First-principles data

crystal & symmetry & theory & remark & result & measured \\
\hline
BaCoF$_{4}$ & Cmc2$_{1}$, #36 & r2SCAN+U & - & largest atomic moment 2.61 μB; magnetisation 0.00 T; lead of parallel spins over the best other order -21 meV per magnetic atom & ordered moment 3.4 μB (for Co, 4.7 K) \\
Mg2ScRuO6 & P1 & r²SCAN & - & largest atomic moment 1.56 μB; lead of parallel spins over the best other order -19 meV per magnetic atom & - \\
SrMn2Si2 & I4/mmm & GGA-PBE & - & largest atomic moment 2.03 μB; magnetisation 0.00 T; size of the spin polarisation at Fermi level 0.0 %; lead of parallel spins over the best other order -12 meV per magnetic atom & - \\
SrGdAu$_{2}$Sb$_{2}$ & P6$_{3}$/mmc, #194 & r2SCAN+rVV10 & the magnetic order is undecided & largest atomic moment 7.07 μB; magnetisation 0.00 T; size of the spin polarisation at Fermi level 0.0 %; lead of parallel spins over the best other order 0.0 meV per magnetic atom & - \\
Cs$_{4}$CrP$_{2}$Cl & I4/m, #87 & r2SCAN+rVV10 & the magnetic order is undecided & largest atomic moment 2.99 μB; magnetisation 0.13 T; size of the spin polarisation at Fermi level 100 %; lead of parallel spins over the best other order 2.3 meV per magnetic atom & - \\
La$_{2}$MnGaO$_{6}$ & P2$_{1}$/c, #14 & GGA-PBE & - & largest atomic moment 3.13 μB; magnetisation 0.00 T; lead of parallel spins over the best other order -2 meV per magnetic atom & - \\
Co$_{6}$Fe$_{3}$S$_{8}$ & R$\bar{3}$m, #166 & GGA-PBE & - & largest atomic moment 1.57 μB; magnetisation 0.00 T; size of the spin polarisation at Fermi level 0.0 %; lead of parallel spins over the best other order -7 meV per magnetic atom & - \\
ordered MoBr$_{1.5}$Cl$_{1.5}$ & Amm2, #38 & r2SCAN+U+rVV10 & - & largest atomic moment 2.12 μB; magnetisation 0.00 T; lead of parallel spins over the best other order -136 meV per magnetic atom & - \\
MnPt5P & P4/mmm & r²SCAN & - & largest atomic moment 4.20 μB; magnetisation 0.52 T; size of the spin polarisation at Fermi level 19 %; lead of parallel spins over the best other order 8 meV per magnetic atom & ordered moment 3.051 μB (for Mn, 9 K, powder neutron diffraction), saturation moment per atom 0.6414 μB (layered tetragonal, single crystal, in a saturating field, 2 K, magnetisation) \\
Na$_{2}$LiFeF$_{6}$ & Fm$\bar{3}$m, #225 & HSE & - & largest atomic moment 4.10 μB; magnetisation 0.00 T; lead of parallel spins over the best other order -1 meV per magnetic atom & - \\
Co$_{5}$Fe$_{4}$Ge$_{3}$O$_{16}$ & C2, #5 & r²SCAN & - & largest atomic moment 3.65 μB; magnetisation 1.08 T; lead of parallel spins over the best other order -30.8 meV per magnetic atom & - \\
MnCo3 & Pm-3m & r²SCAN & - & largest atomic moment 3.49 μB; magnetisation 2.24 T; size of the spin polarisation at Fermi level 61 %; lead of parallel spins over the best other order 95.2 meV per magnetic atom & Co0.75Mn0.25 (alloy, Fm-3m): ordered moment 0.6 μB (for Co, average moment), saturation moment per atom 0.5 μB (magnetisation) \\